Simulation summary

We ran GGA-PBEsol on NaY₂CuS₄ [Cmcm] ([001] axis strained uniaxially by +1.5%) and found that its lattice constant a is 3.849 Å, its lattice constant b is 12.78 Å, its lattice constant c is 13.67 Å, its density is 3.877 g/cm³, its mean distance to the nearest neighbour is 2.534 Å and its shortest distance from Y to its first shell of neighbours is 2.684 Å.

We ran GGA-PBEsol on ScGaInAlO₆ [Cm] ([010] axis strained uniaxially by -0.8%) and found that its mean electron mass is 0.33 electron masses.

We ran MACE-MPA-0 (machine-learned potential) on Cd2HgS2Se [P3m1] and found that its energy of formation is -0.48 eV per atom.

When GeSiO4 [Cmmm] (-2.4% uniaxial strain along [100]) is calculated with GGA-PBEsol (remark: without LO-TO splitting), the top optical phonon is 900 cm⁻¹.

We ran MACE-MPA-0 (machine-learned potential) on InLiO [P4/mmm] (+1.5% biaxial strain in the (001) plane, other dimensions held) and found that its lowest optical phonon at the zone centre (negative if imaginary) is 76.99 cm⁻¹.

We ran PET-OMAD-S (machine-learned potential) on SnHfN2 [Ima2] and found that its volume is 16.6 Å³ per atom.

We ran GGA-PBEsol on Al₃PAs₂ [Imm2] (under 1.5 GPa pressure) and found that its theoretical band gap is 1.28 eV.

We ran PET-OMAD-S (machine-learned potential) on W₄Mo [R3̄m] (+2% equibiaxial strain in (0001), other strain components zero) and found that its energy relative to the unstrained cell is 24.29 meV/atom and its mean in-plane stress, positive in tension is 11.92 GPa.

We ran rev-vdW-DF2 on Sn₂SeTe₃ [P3m1] (remark: doubtful) and found that its density of states within about 0.4 eV of the Fermi level is 0.575 states/eV per atom.

When In₂CrO₆ [P3̄1m] ([0001] axis strained uniaxially by -1.5%) is calculated with GGA-PBEsol, the lowest optical phonon at the zone centre (negative if imaginary) is -139.8 cm⁻¹.

When Ti₄CN₃ [Pm3̄m] is calculated with PET-OMat-S (machine-learned potential), the energy of formation is -1.58 eV per atom.

In experiments on AlAs (zincblende, F-43m), the smallest direct gap is 3.03 eV (300 K, excitonic gap, high impurity content, photoluminescence). When WZ AlAs is calculated with GGA-PBE, the theoretical smallest direct gap is 1.678 eV.

We ran HSE06 on a nanosheet of InSbSeTe₂ and found that its theoretical smallest direct gap is 1.280 eV.

When Mn₂AlSb [P2₁] is calculated with PET-OMat-S (machine-learned potential), the energy of formation is -0.02 eV per atom.

We ran PBE+U on Ag₂MnNiO₄ [C2/c] and found that its largest spin moment on one atom is 3.910 μB.

We ran GGA-PBEsol on Sn₂Si₂CGe₃ [Cmm2] (remark: doubtful: it includes the strain energy of another functional's geometry) and found that its energy of formation is 0.26 eV per atom.

As measured, unstrained InAs (F-43m) has a volume of 27.79 Å³/atom (diffraction). When zinc blende InAs [F4̄3m] ([111] axis strained uniaxially by -1.5%) is calculated with GGA-PBE, the volume is 29.6 Å³ per atom.

When TiRuNi₂Si₈ [Cmmm] is calculated with GGA-PBE, the density of states within about 0.4 eV of the Fermi level is 0.324 states/eV per atom.

Experiment gives NbAs2 (C2/m) a volume of 18.01 Å³/atom (295 K, diffraction). When NbAs₂ [I4/mmm] is calculated with MACE-MPA-0 (machine-learned potential), the volume is 16.9 Å³ per atom.

We ran GGA-PBEsol on Hf3MoN4 [Cmmm] and found that its elastic Debye temperature is 543.3 K.

When B2 SiRu (biaxially strained by +1.6% in the (001) plane) is calculated with AM05+SOC, the density of states within about 0.2 eV of the Fermi level is 0.120 states/eV per atom, the energy relative to the unstrained cell is 11.52 meV/atom and the mean in-plane stress, positive in tension is 9.314 GPa.

We ran PBE+D3(BJ) on Ru2ClBr5 [Amm2] (-1.5% uniaxial strain along [100]) and found that its lattice constant a is 5.708 Å, its lattice constant b is 11.13 Å, its lattice constant c is 6.342 Å, its density is 5.250 g/cm³, its mean distance to the nearest neighbour is 2.446 Å and its shortest distance from Br to its first shell of neighbours is 2.484 Å.

When stumpflite (PtSb) (biaxially strained by +1% in the (112̄0) plane) is calculated with GGA-PBE, the density of states within about 0.2 eV of the Fermi level is 0.493 states/eV per atom, the energy relative to the unstrained cell is 2.267 meV/atom and the mean in-plane stress, positive in tension is 1.496 GPa.

We ran rigid-ion Morse (force field) on ZnSnO₃ [R32] (biaxially strained by -1.2% in the (0001) plane) and found that its energy relative to the unstrained cell is 3.238 meV/atom and its mean in-plane stress, positive in tension is -3.947 GPa.